DFT (PBEsol) run on BiTlF6 (R-3), +2.4% biaxial strain in the (10-10) plane, other dimensions held finished: softest optical mode frequency at q = 0 (negative if unstable) = 50.10 1/cm, direction-averaged optical dielectric constant = 3.117, direction-averaged n(0) = 1.766
HSEsol run on SnGe (C2/m), at 4 GPa finished: calculated E_gap = 0.5 eV
DFT (PBEsol) run on Ca2Y2AgAuSe2Te4 (Amm2) (remark: doubtful) finished: direction-averaged optical dielectric constant = 11.05, direction-averaged n(0) = 3.324
HSE12 run on Cu4P (I4/m), on the lattice of Cu4As finished: softest optical mode frequency at q = 0 (negative if unstable) = -70.15 1/cm
M05-2X run on alpha-cadmium diphosphide, +2.4% biaxial strain in the (001) plane, other dimensions held finished: calculated minimum direct band gap = 4.267 eV; vs experiment: unstrained CdP2 (P43212): band gap 2.02 eV (single crystal, 293 K)
r2SCAN+D3(BJ) run on Ti2MoNbRu4 (P4/mmm) finished: calculated E_gap = 0.0 eV
DFT (r2SCAN) run on Be2Ge2PBiAs2 (C2) finished: electron band mass = 0.36 mₑ
DFT (PBEsol) run on Ba3SnS4 (Pmm2) finished: K_0 = 42 GPa
HSE12 run on ZrGe (Cmcm), +1.5% biaxial strain in the (001) plane (remark: without LO-TO splitting) finished: maximum zone-center phonon frequency (no LO-TO splitting) = 256 1/cm
MACE-MPA-0 (machine-learned potential) run on PdNiP (P-62m), on the lattice of PdNiAs (remark: without LO-TO splitting) finished: maximum zone-center phonon frequency (no LO-TO splitting) = 281 1/cm
hybrid DFT (HSE06) run on PbCd3S4 (Cm) (remark: without LO-TO splitting) finished: maximum zone-center phonon frequency (no LO-TO splitting) = 308 1/cm
DFT (r2SCAN) run on barium iodide (P-62m) (remark: without LO-TO splitting) finished: maximum zone-center phonon frequency (no LO-TO splitting) = 104 1/cm
PET-OMAD-S (machine-learned potential) run on Ca2Pt3Zn (R-3m) finished: elastic stiffness c44 = 35.35 GPa, ν (Hill average) = 0.310, v_L (polycrystal) = 4.106 km s⁻¹, S-wave velocity of the polycrystalline material = 2.155 km s⁻¹, Debye temperature derived from elastic moduli = 273.6 K
DFT (PBEsol) run on Hf4Au4In3Ga (P-43m) finished: formation energy per atom = -0.5 eV atom⁻¹
DFT (PBEsol) run on NbIr (P2/m) finished: D(E) averaged from about 0.2 eV below to about 0.2 eV above E_F = 0.991 states/eV per atom
DFT (r2SCAN) run on Cd2Hg3STe4 (Cm) finished: atomic volume = 33 Å3/atom